1. C<sub>5</sub>H<sub>9</sub>NO<sub>3</sub>S in P1, No. 1: HSE06+D3(BJ) (remark: without LO-TO splitting) top optical phonon 3557 cm⁻¹ [experimental value: highest zone-centre phonon = 3390 cm⁻¹ (FTIR)]
2. RhPd4Zn5 in P4/mmm: HSE12s calculated band gap 0.00 eV
3. RhO2 in R-3m, on the lattice of CoO2: MS-B86bl net moment 0.32 μB per atom
4. stishovite (SiO2) in P42/mnm: vdW-DF2 volume 8.3 Å³ per atom [experimental value: volume = 7.77 Å³/atom (diffraction)]
5. Ba<sub>2</sub>AlTaO<sub>6</sub> (barium aluminum tantalate) in Fm-3m, No. 225: r²SCAN calculated band gap 4.08 eV
6. HfRuBr<sub>6</sub> in P-31m, No. 162: r2SCAN+rVV10 bulk modulus 16 GPa
7. akimotoite (magnesium metasilicate) in R-3, No. 148, uniaxial [1-100] strain of -4.5%, laterally clamped: HSE06 mean electron mass 0.41 electron masses
8. InP (indium phosphide) in Pm-3m, No. 221: r²SCAN energy of formation 0.39 eV per atom [experimental value: InP (F-43m): formation enthalpy = -88.7 kJ/mol (298 K)]
9. Zn<sub>3</sub>N<sub>2</sub> (zinc nitride) in P-3m1, No. 164: r²SCAN density of states within about 0.2 eV of the Fermi level 0.026 states/eV per atom
10. Ni<sub>3</sub>Sb in Pm-3m, No. 221: PET-OMat-S (machine-learned potential) shear modulus (Hill average) 63.32 GPa, Young's modulus (Hill average) 168.6 GPa, elastic constant C11 237.2 GPa, elastic constant C12 131.9 GPa, elastic constant C44 71.67 GPa, Poisson's ratio (Hill average) 0.332
11. Hg<sub>2</sub>SiTe<sub>4</sub> in I-42m, No. 121: PBEsol+D3(BJ) energy of formation 0.00 eV per atom
12. LiLaAu<sub>2</sub>Zn<sub>2</sub> in C2/m, No. 12: HISS calculated band gap 0.00 eV